Crystal	Symmetry	System	Functional	Result	observed
trigonal Se	P3221	+1% (0001) biaxial strain	r2SCAN+rVV10	atomic volume 27 Å³ per atom	unstrained Se (P3121): volume 27.26 Å³/atom (diffraction)
BaPbZr2O6	P4/mmm	[110] axis strained uniaxially by +3%	HSE06@PBE	calculated electronic band gap 4.6 eV	-
YScInN3	I4mm	-	GLLB-SC	harmonic mean of the directional hole effective masses 0.560 m₀	-
ZrN	P63/mmc	[0001] axis strained uniaxially by -0.5%	DFT-PBEsol	density of states within about 0.2 eV of the Fermi energy 0.256 states/eV per atom; E_strained − E_unstrained 0.437 meV per atom; uniaxial normal stress (compression negative) -2.544 GPa	-